Simulation summary

face-centered cubic Cu
functional: PET-MAD-S 1.6 (machine-learned potential)
volume: 11.5 Å³ per atom
expt.: volume 11.50 Å³/atom (diffraction)

NbTa2VS8 (Pmmm, #47)
functional: GGA-PBEsol
volume: 19.1 Å³ per atom

AlGa3TlP5 (R3m, #160)
functional: GFN1-xTB (tight binding)
volume: 23.9 Å³ per atom

RuCePO (P4/nmm, #129), at 10 GPa
functional: LDA
volume: 14.3 Å³ per atom

CuNa2LiSe2 (P-6m2, #187)
functional: SevenNet-l3i5 (machine-learned potential)
volume: 20.3 Å³ per atom

FeLi3Cs2O4 (Ibam, #72)
functional: PBE+U
volume: 15.6 Å³ per atom

NaRbO (P4/nmm, #129)
functional: GGA-PBEsol
volume: 22.4 Å³ per atom

Hg2NBr (R3m, #160), at 8 GPa
functional: PBE+D3(BJ)
volume: 21.2 Å³ per atom

Al2B4N5P (Cm)
functional: rev-vdW-DF2
volume: 10.2 Å³ per atom

alpha-VSO5, spins ferromagnetic
functional: GGA-PBEsol
volume: 11.4 Å³ per atom
expt.: VSO5 (P4/n): volume 11.48 Å³/atom (diffraction)

half-Heusler SnAuSc
functional: GGA-PBE
volume: 23.0 Å³ per atom
expt.: volume 22.04 Å³/atom (diffraction)

SnSrO3 (Cmcm, #63)
functional: GGA-PBEsol
volume: 13.2 Å³ per atom
expt.: SnSrO3 (Pnma): volume 13.07 Å³/atom (diffraction)

HfS2 (P63mc, #186)
functional: LDA
volume: 21.0 Å³ per atom

Bi2S3 (R-3m, #166), +1% uniaxial strain along [11-20]
functional: CHGNet 0.3.0+D3(BJ) (machine-learned potential)
volume: 25.2 Å³ per atom
expt.: unstrained Bi2S3 (Pnma): volume 25.11 Å³/atom (diffraction)

W2LiNaO4 (C2/m, #12), +4.5% uniaxial strain along [010]
functional: PET-OMat-S (machine-learned potential)
remark: doubtful: it relaxed to a cell whose proportions differ from the given one's by over 8%
volume: 11.2 Å³ per atom

SnW3S6Se2 (Pm, #6), +3% biaxial strain in the (001) plane
functional: PBE+D3(BJ)
volume: 20.3 Å³ per atom